DFT results

rhombohedral CsRb₂Au₃P₂ (R3̄m, #166); PET-OMAD-S+D3(BJ) (machine-learned potential); heat of formation -0.46 eV/atom
hexagonal Mo₄InGeC₂ (P6̄m2, #187); PET-MAD-S 1.6 (machine-learned potential) (remark: without LO-TO splitting); ω_max(Γ) 578 cm^-1
Ta3C2 (R-3m); r2SCAN; volume per atom 12.7 Å^3/atom
cubic ErPtBi (F4̄3m, #216); PBEsol; crystal density 12.88 g/cm^3; average nearest-neighbor distance 2.881 Å; cell length a 6.654 Å; ⟨dNN⟩ (Bi site, 4-fold coordination) 2.881 Å
MgCu2Cd (Fm-3m), on the lattice of MgCu2In; HSE06; calculated band gap 0.00 eV
rhombohedral SrGeS₂ (R3̄m, #166); PET-OMat-S (machine-learned potential); volume per atom 24.2 Å^3/atom
tetragonal ZrScPd₄Zn₆ (I4mm, #107); r²SCAN+D3(BJ)+SOC (remark: doubtful: it includes the strain energy of another functional's geometry); ΔE_mix vs. P4mm ScPd₂Zn₃ and P4mm ZrPd₂Zn₃ 10.38 meV per atom
hexagonal BaHOBr (P6₃mc, #186); HSEsol+SOC; volume per atom 22.9 Å^3/atom
rhombohedral Ca₂AuO₂Br (R3̄m, #166), biaxially strained by -3% in the (0001) plane; LDA; E_strained − E_unstrained 14.89 meV per atom; average in-plane normal stress (+ tensile, − compressive) -4.389 GPa
hexagonal Pt₂Zn₄AlSi (P6̄m2, #187); PBEsol; B0 144 GPa
CsCl-type CaO; HSE12s (remark: doubtful: it includes the strain energy of another functional's geometry); relative energy (rocksalt phase = 0) 502.1 meV per atom
Mn2Ge (P63/mmc), -1% biaxial strain in the (0001) plane; rev-vdW-DF2; D(E) averaged from about 0.2 eV below to about 0.2 eV above EF 0.970 states/eV per atom; spin polarization P close to the Fermi level -22.22 %; maximum site-projected spin moment 2.173 μ_B; E_strained − E_unstrained 3.698 meV per atom; average in-plane normal stress (+ tensile, − compressive) -4.428 GPa
monoclinic SO₃ (P2₁/c, #14), biaxially strained by +2.25% in the (001) plane; r²SCAN+D3(BJ); volume per atom 13.4 Å^3/atom [measured: unstrained SO3 (P21/c): volume 13.78 Å³/atom (diffraction)]
trigonal ordered PbSi₀.₂₅Ge₀.₇₅ (P3m1, #156), -2.25% biaxial (101̄0) strain at constant perpendicular cell length; SevenNet-0 (machine-learned potential); E_strained − E_unstrained 7.705 meV per atom; average in-plane normal stress (+ tensile, − compressive) -1.730 GPa
BaBiBO4 (C2/m); HSE06; calculated minimum direct band gap 4.631 eV
orthorhombic MgZn₂Cd₄O₇ (Imm2, #44); PBEsol; polycrystalline transverse sound velocity 2.014 km/s; θD from the mean sound velocity 281.1 K
monoclinic Al₄N₃P (Cm, #8); AM05; calculated band gap 0.31 eV
SbS2 (C2/m); SevenNet-0+D3(BJ) (machine-learned potential); lowest optical phonon frequency at Γ (imaginary shown as negative) 26.67 cm^-1
trigonal ordered MgS₀.₅Te₀.₅ (P3m1, #156); r2SCAN; volume per atom 27.7 Å^3/atom
orthorhombic KCaBr₃ (Cmcm, #63); PBEsol; calculated minimum direct band gap 4.432 eV
CdHg5S2Se4 (P1); Stillinger-Weber (force field); Hill shear modulus 22.47 GPa; Young's modulus E in the Hill approximation 59.51 GPa; frequency of the highest optical mode at Γ in the computed cell 344.5 cm^-1; ΔE_mix vs. Cc Cd₃SSe₂ and Cc Hg₃SSe₂ 0.935 meV per atom; νH 0.324; polycrystalline longitudinal elastic wave velocity vl 3.357 km/s
hexagonal Zr₂CSi (P6₃/mmc, #194); HSE06; D(E) averaged from about 0.2 eV below to about 0.2 eV above EF 0.274 states/eV per atom
trigonal SnGeSi (P3̄m1, #164); PBEsol; lowest optical phonon frequency at Γ (imaginary shown as negative) 39.54 cm^-1
YRhTe (F-43m), -2.4% biaxial strain in the (111) plane, other dimensions held; HSE06; calculated band gap 1.09 eV